| crystal | space group | case | expt. | functional | remark | result |
|---|---|---|---|---|---|---|
| 2H-tungsten ditelluride | P6_3/mmc, no. 194 | +1.5% uniaxial strain along [11-20] | - | hybrid DFT (HSE06) | - | reflectivity at 589 nm 40.22 %; n at 589 nm 4.334; optical extinction coefficient at a wavelength of 589 nm 0.741; n at 193 nm 1.542; optical extinction coefficient at a wavelength of 193 nm 2.501 |
| Zn5SeTe4 | I-4 | on the lattice of Zn5STe4 | - | GW (G₀W₀@r2SCAN) | - | calculated lowest direct bandgap 2.526 eV; median of the energy distribution of optical transitions 5.726 eV |
| Sc4PSe3 | I4/mmm, no. 139 | on the lattice of Sc4AsSe3 | - | DFT (PBEsol) | - | calculated band-gap energy 0.0 eV |
| Sc2Y3SiTe5 | C2/m, no. 12 | - | - | DFT (PBEsol) | - | density of states N(E) averaged over approximately EF ± 0.4 eV 0.290 states/eV per atom |
| Sn2Cu3Ni6Pd | P-3m1, no. 164 | - | - | DFT (PBEsol) | - | average volume per atom 12 Å^3/atom |
| IrFe4Ti | F-43m, no. 216 | - | - | DFT (PBEsol) | - | magnetic moment per atom 1.1 μ_B/atom |
| Fe5Si | P-3m1, no. 164 | -1% biaxial strain in the (0001) plane | - | PBEsol+SOC | - | magnetic moment per atom 1.5 μ_B/atom |
| MoTaSi2C4 | P3m1, no. 156 | - | - | MACE-MPA-0 (machine-learned potential) | - | lowest Γ-point phonon frequency excluding acoustic modes (imaginary reported as negative) 71.04 cm-1 |
| GaAlP2 | P3m1 | +2% biaxial strain in the (0001) plane | - | DFT (PBEsol) | - | average volume per atom 21 Å^3/atom |
| Hg2YbP2 | P-3m1, no. 164 | - | - | DFT (r2SCAN) | - | K0 63 GPa |
| HNiS2 | Pmn2_1, no. 31 | - | - | r2SCAN+rVV10 | - | density of states N(E) averaged over approximately EF ± 0.2 eV 0.218 states/eV per atom |
| ReRb2CsO4 | I-4, no. 82 | -3.6% uniaxial strain along [110] | - | PET-OMAD-S (machine-learned potential) | - | average volume per atom 21 Å^3/atom |
| IrCsS2 | P6_3/mmc, no. 194 | - | - | SCAN | - | electron effective mass 0.40 m_0 |
| CoRu6 | R-3m, no. 166 | at 1.5 GPa | - | MS-B86bl | - | magnetic moment per atom 0.3 μ_B/atom |
| Zn3Mn2Zr | P4/mmm, no. 123 | -1% biaxial strain in the (001) plane | - | N12 | - | magnetic moment per atom 0.0 μ_B/atom |
| FePdSrAs2 | F222, no. 22 | +2.4% uniaxial strain along [001] | - | DFT (r2SCAN) | - | average volume per atom 20 Å^3/atom |
| ZnAg4Sc5 | P4/mmm, no. 123 | -4.5% uniaxial strain along [110] | - | DFT (PBEsol) | - | calculated band-gap energy 0.0 eV |
| CdYCsCl6 | P312, no. 149 | - | - | DFT (r2SCAN) | - | VRH shear modulus G 5.48 GPa; Hill-averaged Young's modulus 14.69 GPa; elastic stiffness c11 29.33 GPa; elastic stiffness c12 15.44 GPa; elastic stiffness c13 11.56 GPa |
| GaNiPtCu | P4/nmm, no. 129 | - | - | hybrid DFT (HSE06) | - | lowest Γ-point phonon frequency excluding acoustic modes (imaginary reported as negative) 86.12 cm-1 |
| PbTi3O | Pm-3m, no. 221 | - | - | SevenNet-0 (machine-learned potential) | - | formation energy -1.1 eV per atom |
| MoTiNb2 | P4/mmm, no. 123 | - | - | DFT (PBEsol) | - | average volume per atom 17 Å^3/atom |
| Na2H4InO4Br | P4/nmm, no. 129 | - | - | DFT (PBEsol) | - | electron effective mass 0.41 m_0 |
| FeNi12Ag3 | P4/mmm | - | - | PET-OMat-S (machine-learned potential) | - | lowest Γ-point phonon frequency excluding acoustic modes (imaginary reported as negative) 70.18 cm-1 |
| Sr8SnPbO12 | R-3 | -2% uniaxial strain along [11-20] | - | DFT (PBEsol) | - | median of the energy distribution of optical transitions 7.956 eV; strain energy 1.993 meV/atom; uniaxial stress σ (positive in tension) -2.113 GPa |
| xenon (Xe) | Im-3m, no. 229 | - | - | SCAN | doubtful | hole eff. mass (directional harmonic avg.) 2.087 m_0 |
| ordered CuAl0.5In0.5O2 | R-3m, no. 166 | - | - | CAM-B3LYP | - | elastic stiffness c33 467.9 GPa; elastic stiffness c44 27.83 GPa; VRH Poisson's ratio 0.349; longitudinal wave speed cL in a polycrystal 6.256 km s⁻¹; polycrystalline shear wave velocity 3.010 km s⁻¹; Debye temperature (elastic) 441.5 K |
| La3GeS2 | C2/c | - | - | PET-OMAD-S (machine-learned potential) | - | K0 71 GPa |
| ordered WAl0.5In0.5O4 | Cm, no. 8 | - | - | hybrid DFT (HSE06) | - | calculated band-gap energy 2.0 eV |
| Ca3Mn2O7 | I4/mmm | - | Ca3Mn2O7 (Cmcm): volume = 11.21 Å³/atom (diffraction) | CHGNet 0.3.0 (machine-learned potential) | not the ground state | average volume per atom 12 Å^3/atom |
| americium phosphide (AmP) | Fm-3m, no. 225 | - | - | MS-B86bl | - | magnetic moment per atom 3.0 μ_B/atom |
| Zn2PbCaO2S2 | P3m1, no. 156 | - | - | r2SCAN+rVV10 | - | formation energy -1.6 eV per atom |
| Zn4Hg3Se3Te4 | R3m | +2% biaxial strain in the (0001) plane, other dimensions held | - | SG4 | - | calculated band-gap energy 0.0 eV |